DFT results

HSE12s predicts that MnCo2Al (space group Fm-3m) (-0.8% biaxial strain in the (001) plane) has a density of states N(E) averaged over approximately EF ± 0.2 eV of 0.248 states/eV per atom, an electron spin polarization in an energy window around EF of -4.75 % and a largest on-site spin moment of 4.255 μB.
HSE06+D3(BJ) gives ScSeCl (space group P63mc) a volume of 24 Å3/atom.
r²SCAN+rVV10 gives PbCdCu2STe3 (space group Cm) a density of states N(E) averaged over approximately EF ± 0.2 eV of 0.206 states/eV per atom.
optB88-vdW predicts that ZnNb (space group P4/mmm) has a formation enthalpy of -0.1 eV per atom.
r²SCAN+D4 predicts that As4SiS8 (space group F-43m) (at 2 GPa) (remark: without LO-TO splitting) has a top zone-centre optical mode of 494 cm⁻¹.
HSE06 gives Rb2Ra2SO2 (space group C2/m) a mean separation ⟨d⟩ between oxygen and its 6 closest neighbors of 2.834 angstrom and a mean separation ⟨d⟩ between sulfur and its 6 closest neighbors of 3.279 angstrom.
rSCAN gives tetracobalt nitride (space group Pm-3m) (+2% uniaxial strain parallel to [111]) a density of states N(E) averaged over approximately EF ± 0.2 eV of 0.879 states/eV per atom, an electron spin polarization in an energy window around EF of -77.28 % and a largest on-site spin moment of 2.080 μB. As measured, Co4N (Pm-3m) has an ordered moment of 1.43 μB (film, for Co, 300 K, XMCD).
HSE06 gives AuNa3 (space group I4/mmm) a volume of 25 Å3/atom.